HSE06 gives bismuth tungsten oxide (Aea2, #41) a static dielectric constant ε0 of 38.5. As measured, Bi2WO6 (russellite, Pca21) has a static permittivity of 60 (298 K).
HSE06 gives strontium monofluorophosphate (P21/c, #14) a static dielectric constant ε0 of 7.7.
HSE06 gives B1 O3 Tl1 (R-3c, #167) a static dielectric constant ε0 of 13.2.
r2SCAN gives B2 Ca1 O8 Si2 (P-1, #2) a static dielectric constant ε0 of 16.3. In experiments on B2 Ca1 O8 Si2 (Pnma), the static permittivity is 6.74 (by parallel-plate capacitance, on a single crystal).
r2SCAN gives Ge1 Hf3 O8 (I-42m, #121) a static dielectric constant ε0 of 22.2.
HSE06 gives barium metatantalate (P-31m, #162) a static dielectric constant ε0 of 15.4. Experimentally, BaTa2O6 (phase not stated) has a static permittivity of 22 (film).
r²SCAN, with HSE06's ε∞ predicts that K2V3O8 (P4bm) has a static dielectric constant ε0 of 8.5.
HSE06 gives La3YO6 (Ia-3) a static dielectric constant ε0 of 16.1.
r²SCAN, with HSE06's ε∞ gives O12 Ru2 Y5 (C2/m, #12) a static dielectric constant ε0 of 15.0.
r²SCAN, with HSE06's ε∞ gives Nd6 O12 Os1 (R-3, #148) a static dielectric constant ε0 of 18.8.
HSE06 gives La2 O9 Si3 (P63/m, #176) a static dielectric constant ε0 of 9.0.
r2SCAN gives beta-YPS a static dielectric constant ε0 of 8.7.